V4CN (space group P-3m1), on the lattice of Ta4CN
functional: DFT (PBEsol)
resistivity times mean free path, ρλ (along c): 22.20 10⁻¹⁶ Ω m²

Ca2HgO3 (space group R-3m)
functional: hybrid DFT (HSE06)
remark: doubtful: two programs disagree under PBEsol
density: 5.645 g/cm³

zinc-blende BeSe (space group F-43m), at 5 GPa
functional: PBEsol+D3(BJ)
static dielectric constant: 7.4

Al5InAs6 (space group P-31m)
functional: DFT (r2SCAN)
volume: 19.0 Å³ per atom

LiLa2CuO2Se2 (space group P-4m2)
functional: MACE-MPA-0 (machine-learned potential)
formation energy: -2.32 eV per atom

CsRbGeF4Br2 (space group I-4m2)
functional: DFT-LDA
remark: doubtful
hole mass (harmonic mean over directions): 2.671 m_e

Fe6CoNi3 (space group Amm2)
functional: DFT-LDA
remark: doubtful: it includes the strain energy of another functional's geometry
energy of mixing from Fe3Co2 and Fe3Ni2 in the Fmmm structure: 3.618 meV/atom

HfO2 (space group Pca21)
functional: hybrid DFT (HSE06)
calculated band gap: 6.08 eV
experimental value: HfO2 (monoclinic, P21/c): band gap 5.7 eV

Ba2SeS2 (space group C2/m)
functional: PET-OMat-S (machine-learned potential)
remark: doubtful: the cell and its end members may not have kept one structure
energy of mixing from Ba2Se3 and Ba2S3 in the P-1 structure: -35.44 meV/atom

FePt2Zn (space group P4/mmm)
functional: DFT (PBEsol)
calculated band gap: 0.00 eV

BaCu2O2 (space group I41/amd)
functional: hybrid DFT (HSE06)
calculated band gap: 2.61 eV

Y2PdPtAu2Ag2 (space group C222)
functional: SG4
calculated band gap: 0.00 eV

ordered Sn0.4Si0.2Ge0.4 (space group R3m), at 2 GPa
functional: DFT (r2SCAN)
density of states within about 0.2 eV of the Fermi level: 0.086 states/eV per atom

Ta2Zr2CN (space group P3m1)
functional: PET-OMAD-S (machine-learned potential)
volume: 14.7 Å³ per atom

V3Rh5 (space group Amm2)
functional: DFT (PBEsol)
formation energy: -0.38 eV per atom

GeO2 (space group Ibam), at 6 GPa
functional: DFT-LDA
remark: doubtful: it relaxed to a cell whose proportions differ from the given one's by over 8%; without LO-TO splitting
highest zone-center phonon: 798 cm⁻¹
experimental value: GeO2 (rutile-type, P42/mnm) at ambient pressure: highest zone-centre phonon 873 cm⁻¹ (300 K, micro-Raman spectroscopy)